With PET-OMat-S (machine-learned potential), we obtain for the (110) surface of WNi in P4/mmm (9.3 Å film) a surface energy of 2.7 J/m2.
With HSE06@PBE, we obtain for Y2Se2HI in Pmm2 a theoretical widest gap near the Fermi level of 1.122 eV and a theoretical gap between filled and empty levels of 1.122 eV.
With PBE+D3(BJ), we obtain for MoW$_{2}$S$_{6}$ in Cm, no. 8 a hole mass (harmonic mean over directions) of 0.749 m_e.
With DFT-PBE, we obtain for neutral antisite Al on the Cu sublattice in Al$_{2}$Cu in P$\bar{3}$m1, no. 164 (27-atom host supercell) a density of states within about 0.4 eV of the Fermi level of 0.263 states/eV per atom.
With DFT-PBE, we obtain for Sb on the Te site in a sheet of gallium monotelluride (GaTe) (1 out of 18) (remark: doubtful) a work function of 5.1 eV.
Calculations on hafnium(IV) telluride (HfTe$_{2}$) in P$\bar{3}$m1, no. 164 with DFT (r2SCAN) yield a density of states within about 0.4 eV of the Fermi level of 0.215 states/eV per atom.
With PET-OMAD-S (machine-learned potential), we obtain for Bi on the Ge site in Si$_{2}$GeSn in R3m, no. 160 (1 out of 7) a substitution energy of 1.0 eV.
In the lab, bulk SnS (orthorhombic (GeS-type, Pnma)) shows a band gap of 1.09 eV (single crystal, 300 K, optical absorption). With HSE03, we obtain for the (010) surface of stannous sulfide (SnS) in Pnma, no. 62 (slab thickness = 6.0 Å) a theoretical band gap of 0.9 eV.
Calculations on Mg$_{4}$Cd$_{3}$O$_{7}$ in C2/m, no. 12 with r²SCAN+rVV10 yield a hole mass (harmonic mean over directions) of 1.232 m_e.
With DFT-PBEsol, we obtain for the (001) surface of rutile WO2 in P42/mnm (5.3 Å film) a surface energy of 1.5 J/m2.
Calculations on Mg$_{2}$CdS$_{3}$ in Cmc2$_{1}$, no. 36 with r²SCAN+rVV10 (remark: doubtful: it includes the strain energy of another functional's geometry) yield an energy of mixing from CdS and MgS in the P63mc structure of -0.308 meV/atom.
Calculations on Ba$_{3}$SrIn$_{2}$Ta$_{2}$O$_{12}$ in I4mm, no. 107 with MACE-MPA-0 (machine-learned potential) yield a highest zone-centre vibration of the computed cell of 780.5 cm⁻¹.
With DFT-PBEsol, we obtain for the (111) surface of L12 hafnium trialuminide (slab thickness = 21.1 Å) a surface energy of 1.1 J/m2.
In experiments on NbN (phase not stated), the work function is 3.92 eV. Calculations on the (10$\bar{1}$0) surface of anti-NiAs-type niobium(III) nitride (slab thickness = 5.2 Å) with BLYP yield a work function of 2.7 eV.
With DFT-PBE, we obtain for Ta on the Mo site (next to 6 Mo and 2 W) in WMo$_{3}$ in Immm, no. 71 (x_Ta = 16.7%) a density of states within about 0.4 eV of the Fermi level of 0.511 states/eV per atom.
With EAM (force field), we obtain for the (100) surface of TiW$_{4}$ in C2/m, no. 12 (slab thickness = 6.4 Å) a surface energy of 3.2 J/m2.
Calculations on K$_{4}$ZnP$_{2}$ in R$\bar{3}$m, no. 166 with PET-OMat-S (machine-learned potential) yield an energy of formation of -0.4 eV/atom.
Calculations on In$_{4}$GaP$_{5}$ in Imm2, no. 44 with DFT-PBEsol yield a bulk modulus of 69 GPa.
With DFT-PBE, we obtain for the (110) surface of IrPd in P4/mmm, no. 123 (slab thickness = 7.8 Å) a surface energy of 2.1 J/m2.
Calculations on a neutral P vacancy (next to 4 Ga) in InGa$_{2}$P$_{3}$ in P3m1, no. 156 (24-atom host supercell, chemical potentials taken from the elemental phases) with DFT (r2SCAN) yield a defect formation energy of 3.6 eV.
With PET-OMat-S (machine-learned potential), we obtain for Sb on the Te site (site 8 of 8) in W$_{3}$MoTe$_{8}$ in Pm, no. 6 (1 out of 16) (remark: doubtful: it includes the strain energy of another functional's geometry) a substitution energy of 0.8 eV.
Calculations on CoCuAl2 in Pmn21 with EAM (force field) (remark: doubtful: it relaxed to a cell whose proportions differ from the given one's by over 8%) yield a shear modulus (Hill average) of 23.79 GPa and a Young's modulus (Hill average) of 63.88 GPa.
Calculations on Cd on the Cu site in NiCuAl$_{2}$ in P4/mmm, no. 123 (1 out of 8) with DFT-PBE yield a lattice constant a of 2.942 Å, a lattice constant c of 6.015 Å, a mean distance from the doped site to its 14 nearest neighbours of 2.819 Å and a change in volume per atom of 2.674 %.
Calculations on Te on the Sb site in In$_{3}$P$_{2}$Sb in P3m1, no. 156 (+2% (0001) biaxial strain ({111} of the parent cubic lattice), 1 out of 4 replaced) with DFT-PBEsol yield a lattice constant a of 4.378 Å, a mean distance from the doped site to its 4 nearest neighbours of 2.885 Å and a change in volume per atom of 0.539 %.
With DFT-PBEsol, we obtain for In$_{3}$GaSb$_{4}$ in Amm2, no. 38 a bulk modulus of 44 GPa.
Calculations on a neutral Ti-on-Mo antisite (site 1 of 2) in WTiMo2Te8 in P3m1 (36-atom cell) with DFT (r2SCAN) yield a density of states within about 0.4 eV of the Fermi level of 0.388 states/eV per atom.
Calculations on SnSi$_{3}$C$_{4}$ in R3m, no. 160 with DFT-PBE yield a volume of 12 Å³/atom.
With DFT (r2SCAN), we obtain for neutral antisite Se on the Ni sublattice in LiAlNi$_{4}$Se$_{8}$ in I$\bar{4}$m2, no. 119 (28-atom host supercell, chemical potentials taken from the elemental phases) a defect formation energy of 2.0 eV.
Calculations on calcium dicarbide-II in C2/c, no. 15 with DFT (LDA) yield a theoretical band gap of 1.9 eV.
Calculations on europium hexaboride (EuB$_{6}$) in Pm$\bar{3}$m, no. 221 with revTPSS yield a density of states within about 0.4 eV of the Fermi level of 0.953 states/eV per atom, a spin polarisation near the Fermi level of 94.97 % and a largest spin moment on one atom of 6.349 μB.
Calculations on the (010) surface of ZrHfO$_{4}$ in P2$_{1}$/m, no. 11 (slab thickness = 5.2 Å) with HSE06@PBE yield a theoretical smallest direct gap of 4.736 eV.
With DFT-PBEsol, we obtain for Ba substituting for La (6-fold site) in La3Ag4Sn4 in C2/m (1 in 9) a lattice constant a of 8.762 Å, a lattice constant b of 15.61 Å, a lattice constant c of 4.706 Å, a mean distance from the doped site to its 6 nearest neighbours of 3.378 Å and a change in volume per atom of 1.254 %.